First-principles data

actinium(III) oxide (Ac$_{2}$O$_{3}$) in P$\bar{3}$m1, No. 164 was studied in r²SCAN, where its volume equals 18.4 Å³/atom. Experiment gives it a volume of 18.16 Å³/atom (diffraction).